{"formula": "Cu2Sb-type MnAlGe", "xc": "DFT (PBE)", "density of states within about 0.2 eV of the Fermi energy [states/eV per atom]": 0.513, "spin polarization near the Fermi level [%]": -46.44, "largest on-site spin moment [Bohr magnetons]": 1.784, "experimental value": "ordered moment = 1.7 μB (Cu2Sb type, for Mn, M(I) site)"}
{"formula": "BaPtZnGa", "sg": "R3m", "case": "neutral Ga monovacancy, pure-element reservoirs, 32-atom supercell", "xc": "r2SCAN meta-GGA", "remark": "doubtful: it includes the strain energy of another functional's geometry", "defect formation energy [eV]": 1.68}
{"formula": "SnGeBi4S8", "sg": "C2/m", "case": "free-standing 2D crystal, 2 ML", "xc": "HSE06 hybrid DFT", "calculated E_g (direct) [eV]": 1.180}
{"formula": "NbS2", "case": "neutral antisite S on the Nb sublattice in a sheet, 36-atom host supercell", "xc": "DFT (PBE)", "remark": "doubtful", "density of states within about 0.4 eV of the Fermi energy [states/eV per atom]": 0.531}
{"formula": "In2SeS", "sg": "R3m", "xc": "RPBE+D3", "calculated E_g (direct) [eV]": 0.605}
{"formula": "FeCo4", "sg": "I4/mmm", "xc": "MACE-MPA-0 (machine-learned potential)", "volume per atom [Å³ per atom]": 11.2}
{"formula": "NbO2", "case": "free-standing 2D crystal", "xc": "DFT (PBEsol)", "lattice parameter a [Å]": 2.946, "mean nearest-neighbour (NN) spacing [Å]": 2.064, "distance between the outermost atomic planes [Å]": 2.340, "mean Nb–neighbor distance (6 nearest neighbors) [Å]": 2.064}
{"formula": "Zn2SeS", "sg": "P2", "xc": "MACE-MPA-0 (machine-learned potential)", "maximum zone-centre phonon frequency ω_max of the modelled cell [cm^-1]": 285.4}
{"formula": "VOF", "sg": "Pmmn", "case": "free-standing 2D crystal, 2 ML", "xc": "PBE+D3(BJ)", "work function φ [eV]": 5.47}
{"formula": "RuAl2Co", "sg": "Fm-3m", "case": "(110) surface, 4.1 Å film", "xc": "DFT (PBEsol)", "surface formation energy [J/m^2]": 2.62}
{"formula": "Nb2AsP", "sg": "Imm2", "xc": "PET-MAD-S 1.6 (machine-learned potential)", "G_VRH [GPa]": 92.85, "Young's modulus (Voigt–Reuss–Hill average) [GPa]": 234.1, "ν_H": 0.261}
{"formula": "Y2AlSi2", "sg": "Immm", "case": "(100) surface, slab thickness = 6.1 Å", "xc": "DFT (PBEsol)", "remark": "doubtful: it includes the strain energy of another functional's geometry", "surface formation energy [J/m^2]": 1.64}
{"formula": "hexagonal-diamond Ge", "sg": "P6_3/mmc", "case": "(0001) surface, 16.8 Å layer with hydrogen surface passivation", "xc": "HSE06 hybrid DFT", "ionization energy [eV]": 4.57}
{"formula": "MnSiSb2", "sg": "P3m1", "xc": "PET-OMat-S (machine-learned potential)", "lowest optical-branch frequency at the BZ center (negative for an imaginary mode) [cm^-1]": 20.99}
{"formula": "Ba3Sr2Ta2Nb2O15", "sg": "P3m1", "xc": "DFT (PBEsol)", "calculated density [g/cc]": 6.934, "mean nearest-neighbour (NN) spacing [Å]": 2.072, "lattice parameter a [Å]": 5.719, "c-axis lattice parameter [Å]": 11.63, "mean Ba–neighbor distance (12 nearest neighbors) [Å]": 2.867, "mean Sr–neighbor distance (12 nearest neighbors) [Å]": 2.875}
{"formula": "GaAlO3", "sg": "R3m", "xc": "DFT (PBEsol)", "calculated energy gap [eV]": 1.91, "experimental value": "GaAlO3 (alloy, R-3c): band gap = 6.45 eV (film, XPS energy-loss onset)"}
{"formula": "AgCoGaO3", "sg": "Pmn21", "xc": "HSE06 hybrid DFT", "total magnetic moment per atom [μB/atom]": 0.50}
{"formula": "AgCd2AlTe4", "sg": "Pmm2", "case": "neutral antisite Te on the Cd sublattice, pure-element reservoirs, 32-atom supercell", "xc": "DFT (PBE)", "remark": "doubtful: it includes the strain energy of another functional's geometry", "defect formation energy [eV]": 1.80}
{"formula": "perovskite MgGeO3", "sg": "Pnma", "case": "(001) surface, 5.0 Å film", "xc": "r2SCAN meta-GGA", "calculated E_g (direct) [eV]": 2.980, "experimental value": "bulk MgGeO3 (Pbca): optical gap = 5.68 eV (polycrystal, 295 K, diffuse reflectance)"}
{"formula": "rock-salt InN", "case": "In-site Hf, sublattice concentration 1/16", "xc": "DFT (PBEsol)", "lattice parameter a [Å]": 4.653, "average distance from the impurity site to the 6 nearest atoms [Å]": 2.244, "ΔV/V (per-atom volumes) [%]": 0.834}
{"formula": "In2PAs", "sg": "P3m1", "case": "(11-20) surface, slab thickness = 6.3 Å", "xc": "DFT (PBEsol)", "mean nearest-neighbour (NN) spacing [Å]": 2.552, "film thickness (nucleus to nucleus) [Å]": 4.800, "minimum interatomic distance [Å]": 2.499}
{"formula": "ScAlO3", "sg": "R-3", "xc": "DFT-LDA", "G_VRH [GPa]": 105.2, "Young's modulus (Voigt–Reuss–Hill average) [GPa]": 272.8, "second-order elastic constant C11 [GPa]": 387.6, "second-order elastic constant C12 [GPa]": 184.8, "second-order elastic constant C13 [GPa]": 134.0, "second-order elastic constant C33 [GPa]": 342.1, "experimental value": "ScAlO3 (perovskite, Pnma): shear modulus = 140 GPa (isotropic aggregate)"}
{"formula": "AlCu2InO4", "sg": "P-3m1", "case": "(11-20) surface, slab thickness = 7.8 Å", "xc": "HSEsol", "ionization energy [eV]": 5.34}
{"formula": "ZrOsP", "sg": "P-62m", "case": "Zr-site Ta, dopant: Ta, 11.1%", "xc": "DFT (PBE)", "density of states within about 0.4 eV of the Fermi energy [states/eV per atom]": 0.398}